Computed values

CoCuAl2 (P-6m2) by RPBE => density of states within about 0.2 eV of the Fermi level 0.455 states/eV per atom, spin polarisation near the Fermi level -7.30 %, largest spin moment on one atom 0.817 μB
ordered Si2.5Ge0.5N4 (Cc) by DFT (PBEsol) => hole mass (harmonic mean over directions) 1.399 m_e
Hg7S6Se (Imm2) by DFT-LDA => theoretical band gap 0.00 eV
NaBiS2 (R-3m), -1.5% biaxial strain in the (0001) plane by GW (G₀W₀@PBEsol) => theoretical band gap 2.20 eV [measured: NaBiS2 (alloy, Fm-3m): band gap = 1.4 eV (nanostructure, optical absorption)]
Fe2Ni5 (R-3m), +1.5% biaxial strain in the (11-20) plane, other dimensions held by DFT (PBEsol) => mean distance to the nearest neighbour 2.459 Å, shortest distance from Fe to its first shell of neighbours 2.459 Å, longest distance from Fe to its first shell of neighbours 2.615 Å
TaMoSe4 (Cm), +2% biaxial strain in the (100) plane by r2SCAN+rVV10 => density of states within about 0.2 eV of the Fermi level 0.479 states/eV per atom
TiNi2Al (Fm-3m) by r2SCAN meta-GGA => density of states within about 0.2 eV of the Fermi level 0.815 states/eV per atom, mean Fermi velocity 3.240 10⁵ m/s
NiFe (P4/mmm) by DFT (PBEsol) => density of states within about 0.2 eV of the Fermi level 1.129 states/eV per atom, spin polarisation near the Fermi level -45.24 %, largest spin moment on one atom 2.334 μB [measured: NiFe (alloy, Fm-3m): ordered moment = 2.6 μB (for Fe, neutron diffuse scattering)]
rutile TiO2, -1.5% biaxial strain in the (001) plane by DFT (PBEsol) => theoretical band gap 1.75 eV [measured: unstrained TiO2 (rutile, P42/mnm): band gap = 3.02 eV (direct)]
K3SbTe4 (R3c), -1.6% uniaxial strain along [11-20] by DFT (PBE) => theoretical smallest direct gap 0.392 eV
cubic perovskite SrVO3 by DFT (PBE) => lattice constant a 3.872 Å, density 5.336 g/cm³, mean distance to the nearest neighbour 2.096 Å, shortest distance from O to its first shell of neighbours 1.936 Å, longest distance from O to its first shell of neighbours 1.936 Å [measured: a = 3.841 Å (perovskite, powder diffraction)]
YGa2Al3N6 (P3m1) by r2SCAN meta-GGA => volume 11.9 Å³/atom
NbZn2 (Fd-3m) by MS2 (remark: doubtful) => density of states within about 0.2 eV of the Fermi level 0.349 states/eV per atom
SrHgBr3 (R3c) by vdW-DF-C09 => lowest optical phonon at the zone centre (negative if imaginary) -104.1 cm⁻¹
ordered Si0.625Ge0.375 (P-43m), at 2 GPa by PET-MAD-S 1.6 (machine-learned potential) (remark: without LO-TO splitting) => highest zone-center phonon 480 cm-1
ordered Sr0.5Ca0.5O (P-6m2), +2% uniaxial strain along [1-100], other dimensions held by PBE+D3 (remark: doubtful) => electron effective mass 0.74 m_e